{"compound": "monoclinic Eu(OH)2Cl", "space_group": "P21/m", "method": "r2SCAN shifted to the HSE06 gap", "refractive index at 589 nm (at 50° from a)": 1.89, "refractive index at 589 nm (at 27° from c)": 1.95, "refractive index at 589 nm (along b)": 2.04}
{"compound": "orthorhombic Ba14SrPt", "space_group": "Amm2", "method": "r2SCAN meta-GGA", "mean Bader basin volume (Ba) [Å³]": 61.5, "mean Bader basin volume (Sr) [Å³]": 64.7, "mean Bader basin volume (Pt) [Å³]": 48.5}
{"compound": "rhombohedral Mg4Pd5Sn4", "space_group": "R3m", "method": "r2SCAN meta-GGA", "plasma frequency [eV]": 5.86, "rms Fermi velocity [×10⁵ m/s]": 8.07, "resistivity times mean free path [×10⁻¹⁶ Ω m²]": 12.2, "lowest plasma frequency [eV]": 5.04, "highest plasma frequency [eV]": 6.23, "resistivity times mean free path along best axis [×10⁻¹⁶ Ω m²]": 10.8}
{"compound": "trigonal PbMgCdCl6", "space_group": "P-31c", "method": "r2SCAN+rVV10", "energy above hull [meV/atom]": 27, "cohesive energy [eV/atom]": 3.25, "density [g/cm³]": 3.98, "formation energy with spin-orbit coupling [eV/atom]": -1.643}
{"compound": "orthorhombic ZrRhGe", "space_group": "Pnma", "method": "r2SCAN meta-GGA", "field gradient Vzz (Ge) [×10²¹ V/m²]": 0.99, "field gradient's asymmetry (Ge)": 0.92, "quadrupole coupling size (Ge) [MHz]": 4.68, "highest NQR line (Ge) [MHz]": 0.724}
{"compound": "monoclinic NaTl2GaBr4", "space_group": "P2/m", "method": "r2SCAN+rVV10 shifted to the HSE06 gap", "calculated onset above band gap [eV]": 0.18, "onset of direct absorption at 10 per μm [eV]": 3.44, "direct absorption at 589 nm [per μm]": 0.00, "efficiency of an ideal solar cell 0.5 μm thick by direct absorption [%]": 13.6}
{"compound": "CdBe2Se3", "space_group": "Fdd2", "method": "r2SCAN shifted to the HSE06 gap", "onset of direct absorption at 1 per μm [eV]": 3.42, "calculated onset above band gap [eV]": 0.07, "onset of direct absorption at 10 per μm [eV]": 4.18, "direct absorption at 589 nm [per μm]": 0.00, "efficiency of an ideal solar cell 0.5 μm thick by direct absorption [%]": 1.6}
{"compound": "tetragonal TlAgPbF6", "space_group": "P42nm", "method": "r2SCAN shifted to the HSE06 gap", "refractive index at 589 nm (across c)": 1.78, "refractive index at 589 nm (along c)": 1.80}
{"compound": "monoclinic In3BiTe", "space_group": "P21/m", "method": "HSE06 hybrid DFT", "calculated band gap with spin-orbit coupling [eV]": 0.00}
{"compound": "rhombohedral Ni3AuAs8", "space_group": "R-3", "method": "r2SCAN meta-GGA", "elastic constant (C11) [GPa]": 211, "elastic constant (C12) [GPa]": 64.8, "elastic constant (C13) [GPa]": 83.1, "elastic constant (C33) [GPa]": 200, "elastic constant (C44) [GPa]": 90.0, "elastic constant (C14) [GPa]": 22.8}
{"compound": "rhombohedral K4Np3PuSe8", "space_group": "R-3m", "method": "r2SCAN+rVV10", "electrons per atom (filled shells, K 3p)": 6.0, "band centre from the valence band top (filled shells, K 3p) [eV]": -14.49, "electrons per atom (filled shells, Np 6d)": 1.9, "electrons per atom (filled shells, Np 5f)": 4.2, "band centre from the valence band top (filled shells, Np 5f) [eV]": -0.72, "electrons per atom (filled shells, Pu 6d)": 2.0}
{"compound": "rhombohedral La6RuRhPt2", "space_group": "R3", "method": "r2SCAN meta-GGA", "colour CIELAB (L*)": 75, "colour CIELAB (a*)": 1, "colour CIELAB (b*)": 0.00, "colour CIELAB (C*)": 1}
{"compound": "Ba2OF2", "space_group": "Ibam", "method": "r2SCAN meta-GGA", "electron density of states mass [m_e]": 0.52, "effective density of conduction states at 300 K [per cm³]": 9.4e+18, "distance to the next conduction band [eV]": 1.26, "hole mass [m_e]": 14, "hole density of states mass [m_e]": 16, "effective density of valence states at 300 K [per cm³]": 1.6e+21}
{"compound": "FeTa2Se4", "space_group": "C2/m", "method": "r2SCAN meta-GGA", "shear modulus [GPa]": 47.6, "Young's modulus [GPa]": 121, "Poisson ratio": 0.27, "density [g/cm³]": 8.87, "hydrostatic bulk modulus [GPa]": 84.3, "universal anisotropy index": 0.72}
{"compound": "cubic BaCu3Pd4O12", "space_group": "Im-3", "method": "r2SCAN+U", "plasma frequency [eV]": 0.91, "rms Fermi velocity [×10⁵ m/s]": 1.32, "resistivity times mean free path [×10⁻¹⁶ Ω m²]": 102, "spin polarisation of current [%]": 71}
{"compound": "orthorhombic CaLaAgSi3", "space_group": "Fmmm", "method": "r2SCAN meta-GGA", "quadrupole coupling size (La) [MHz]": 7.53, "highest NQR line (La) [MHz]": 1.59, "field gradient Vzz (Ag) [×10²¹ V/m²]": 8.59, "field gradient's asymmetry (Ag)": 0.44}
{"compound": "monoclinic Cd5ZnBr12", "space_group": "C2/m", "method": "r2SCAN with spin–orbit coupling", "valence spin splitting [meV]": 0.00, "valence spin splitting coefficient α [eV Å]": 0.00, "conduction spin splitting [meV]": 0.00, "conduction spin splitting coefficient α [eV Å]": 0.00}
{"compound": "orthorhombic SrNiAl2", "space_group": "Cmcm", "method": "r2SCAN meta-GGA", "shear modulus [GPa]": 40.4, "Young's modulus [GPa]": 98.8, "Poisson ratio": 0.22, "density [g/cm³]": 3.99, "hydrostatic bulk modulus [GPa]": 57.4, "universal anisotropy index": 0.59}
{"compound": "tetragonal Ta4VRu3", "space_group": "P4/mmm", "method": "r2SCAN meta-GGA", "bulk modulus [GPa]": 260}
{"compound": "triclinic Cs2(O2)F6", "space_group": "P1", "method": "r2SCAN meta-GGA", "electron mass (along [01−1]) [m_e]": 2.8, "electron mass (along a) [m_e]": 11, "electron mass (at 3° from [011]) [m_e]": 42}
{"compound": "hexagonal Cs3V2Br9", "space_group": "P63/mmc", "method": "r2SCAN+U+rVV10", "mean Bader basin volume (Cs) [Å³]": 36.9, "mean Bader basin volume (V) [Å³]": 10.3, "mean Bader basin volume (Br) [Å³]": 36.0}
{"compound": "tetragonal Co4Ni5", "space_group": "I4/mmm", "method": "r2SCAN meta-GGA", "colour CIELAB (L*)": 85, "colour CIELAB (a*)": 1, "colour CIELAB (b*)": 1, "colour CIELAB (C*)": 1}
{"compound": "tetragonal Sr3Cu2Sc2O5S2", "space_group": "I4/mmm", "lab value": "optical gap 3.1 eV (at an unstated temperature), band gap 3.14 eV (undoped)", "method": "HSE06 hybrid DFT", "calculated least direct gap [eV]": 3.10, "calculated band gap with spin-orbit coupling [eV]": 3.08}
{"compound": "monoclinic AgZn2In", "space_group": "Cm", "method": "r2SCAN meta-GGA", "absorption of a small sphere in water (400 to 700 nm) [μm²/μm³]": 7.0, "absorption of a small sphere in water (700 to 1350 nm) [μm²/μm³]": 2.6}